DFT results

ZrRuCoGa (space group F-43m) | PBEsol | atomic volume: 14.2 A^3/atom
VF3 (space group Pm-3m, No. 221) | PBEsol | atomic volume: 14.1 A^3/atom [expt.: VF3 (R-3c): volume 12.95 Å³/atom (diffraction)]